Calculated properties

Calculations on Co3Cu4 in R3, #146 with MACE-MPA-0 (machine-learned potential) yield a shear modulus (Hill average) of 67.73 GPa, a Young's modulus (Hill average) of 176.8 GPa, an elastic constant C11 of 265.4 GPa, an elastic constant C12 of 106.4 GPa, an elastic constant C13 of 84.92 GPa and an elastic constant C33 of 280.0 GPa.
With r2SCAN, we obtain for the Sc2TeSe(11-20) surface in P-6m2, #187 (7.7 Å film) a mean distance to the nearest neighbour of 2.726 Å, a distance between the film's outermost nuclei of 6.644 Å and a shortest distance between two atoms of 2.645 Å.
Calculations on Mn4Co2SiGe in P-4m2 with PBEsol yield a density of states within about 0.4 eV of the Fermi level of 0.746 states/eV per atom, a spin polarisation near the Fermi level of 66.07 % and a largest spin moment on one atom of 2.677 μB.
With PBEsol, we obtain for Ba2Pd6BSb in C2/m a density of states within about 0.4 eV of the Fermi level of 0.505 states/eV per atom.
With HSE06, we obtain for the point defect S_N in manganese mononitride (MnN) in I4/mmm, #139 (1 in 16) (remark: doubtful: it includes the strain energy of another functional's geometry) a substitution energy of 1.1 eV.
With PBEsol, we obtain for Te substituting for Br in a sheet of ScBr3 (1 in 24) a net spin moment of the cell of 1 μB and a largest spin moment on one atom of 0.543 μB.
Calculations on the RhPd3As8(0001) surface in R-3, #148 (10.4 Å film) with HSE06 (remark: doubtful: the cells may differ in a second way, such as a distortion that only some of them made, so their differences needn't come from the stated change) yield a density of states within about 0.2 eV of the Fermi level of 0.349 states/eV per atom.
Calculations on the (101) surface of CaRuAsF in P4/nmm (10.8 Å film) with r2SCAN yield a surface energy of 1.2 J/m2.
Calculations on the point defect N_i× in Pd2AgB in R3m, #160 (28-atom cell) with r2SCAN yield a density of states within about 0.4 eV of the Fermi level of 0.238 states/eV per atom.
With BEEF-vdW, we obtain for lithium aluminum disulfide (LiAlS2) in I-42d, #122 a mean electron effective mass of 0.45 m_e.
With GW (G0W0@r²SCAN), we obtain for CuGaO2 in Pna21 a calculated widest gap near the Fermi level of 1.009 eV and a calculated gap between filled and empty levels of 1.009 eV. In the lab, CuGaO2 (Pna21) shows a band gap of 1.47 eV (powder, diffuse reflectance absorption edge).
Calculations on a sheet of YSI in Pmmn (2 layers) with rVV10 yield a mean electron effective mass of 0.57 m_e.
Calculations on CdSnHg2Se4 in Pmn2_1, #31 with PBEsol (remark: without LO-TO splitting) yield a highest zone-center phonon frequency of 180 cm-1.
With HSE06, we obtain for the point defect V_Sc× in Li2ScMnSe4 in P2/m, #10 (32-atom cell) a density of states within about 0.4 eV of the Fermi level of 0.269 states/eV per atom, a spin polarisation near the Fermi level of 77.73 %, a net spin moment of the cell of 13 μB and a largest spin moment on one atom of 4.096 μB.
Calculations on the point defect V_In× in Mg9In4 in I4/m, #87 (39-atom cell) with v2-sregTM yield a density of states within about 0.4 eV of the Fermi level of 0.406 states/eV per atom.
Calculations on the point defect Co_Mn (8-fold site) in MnFe5Ge3 in P-31m, #162 (1 in 4) with SevenNet-0 (machine-learned potential) yield a substitution energy of 0.0 eV.
With MVS, we obtain for the RaAg2SiSe4(100) surface in I222, #23 (10.3 Å film) (remark: doubtful: the cells may differ in a second way, such as a distortion that only some of them made, so their differences needn't come from the stated change) a calculated band gap of 1.6 eV.
Calculations on a (0001) film of iridium (Ir) (about 13 Å thick, with Pt for the outermost Ir) with HISS+SOC yield a work function of 5.7 eV.
Calculations on the point defect P_O (3-fold site) in La2PbSnO6 in R3, #146 (1 in 24) with r²SCAN+rVV10 yield a substitution energy of 4.9 eV.
Calculations on B substituting for C (next to 3 Nb and 1 Si) in TaNb2SiC4 in P3m1 (1 in 16) with r2SCAN yield a lattice constant a of 3.303 Å, a lattice constant c of 11.26 Å, a mean distance from the doped site to its 4 nearest neighbours of 2.128 Å and a change in volume per atom of 0.733 %.
With LDA, we obtain for Ca3Mg2Al in P4/mmm, #123 (remark: doubtful: it includes the strain energy of another functional's geometry) a formation energy of -0.1 eV/atom.
Calculations on the point defect Co_Mn in VMnGaC in P-3m1, #164 (1 in 8) with PBEsol+DMFT yield a largest lasting moment of a d shell in the paramagnet of 1.619 μB and a largest instantaneous moment of a d shell of 2.396 μB.
With LDA, we obtain for the YRhBi2(100) surface in P4/nmm, #129 (6.8 Å film) a calculated band gap of 0.0 eV.
With r²SCAN+SOC, we obtain for the point defect V_N× (site 1 of 2) in ScHf5N6 in C2/m, #12 (36-atom cell) a density of states within about 0.4 eV of the Fermi level of 0.292 states/eV per atom.